WC run on In₃PAsSb in Cm, #8, neutral In vacancy defect (next to 2 As, 1 P and 1 Sb), 36-atom supercell, referenced to the pure elements (remark: doubtful: it includes the strain energy of another functional's geometry) finished: energy of formation = 2.67 eV
PET-MAD-S 1.6 (machine-learned potential) run on Ga₃BP₄ in P4̄3m, #215 finished: longitudinal sound speed in the polycrystalline material = 6.753 km s⁻¹, aggregate shear-wave velocity VS = 4.055 km s⁻¹, Debye temperature from elastic constants = 511.7 K
r²SCAN run on Mn₃Co₂Ni₇ in P2/m, #10, neutral Ni vacancy defect (site 5 of 5), 24-atom supercell, referenced to the pure elements finished: energy of formation = 1.97 eV
BLYP run on BiVS₄ in P6̄m2, #187, Pb substituting for Bi, 1/4 substitution finished: N(E) within ~0.4 eV of EF = 0.712 states/eV per atom
GGA-PBEsol run on TiNiSi₂ in Pmmm, #47, Ta substituting for Ti, doped with 25% tantalum and biaxially strained by +1.5% in the (010) plane (tetragonal {110}) finished: lattice constant a = 3.547 Å, lattice parameter b = 3.728 Å, lattice parameter c = 3.838 Å, doped-site bond distance d_avg, averaged over the 12 nearest neighbours = 2.658 Å, per-atom volume change ΔV/V0 = 1.003 %
GGA-PBEsol run on Al₂SbAs in P4̄m2, #115 finished: lattice constant a = 4.188 Å, lattice parameter c = 5.931 Å
MACE-MPA-0+D3(BJ) (machine-learned potential) run on InAlO₃ (101̄0) in P6₃/mmc, #194, 11.3-Å-thick slab finished: E_surf = 1.26 J m-2
r²SCAN run on MgZn2-type ZrOs₂, neutral antisite Zr on the Os sublattice (6-fold site), supercell of 36 atoms, under osmium-rich conditions (remark: doubtful: it includes the strain energy of another functional's geometry) finished: energy of formation = 1.92 eV
GGA-PBEsol run on corundum V₂O₃ in R3̄c, #167, neutral vanadium vacancy defect, 40-atom host supercell finished: N(E) within ~0.4 eV of EF = 0.563 states/eV per atom, near-EF spin polarization = 27.07 %, total spin magnetic moment of the cell = 14.89 Bohr magnetons, highest spin moment of any atom = 1.078 Bohr magnetons
MACE-MPA-0 (machine-learned potential) run on InGaO₃ in R3c, #161 finished: average volume per atom = 11.4 Å³/atom [lab value: InGaO3 (P63/mmc): volume 11.42 Å³/atom (diffraction)]
GLLB-SC run on Ge₂N₂O in Cmc2₁, #36 finished: computed electronic band gap = 4.79 eV
GGA-PBEsol run on Mg₂AsCl (112̄0) in R3m, #160, 8.7-Å-thick slab finished: ionization energy = 5.29 eV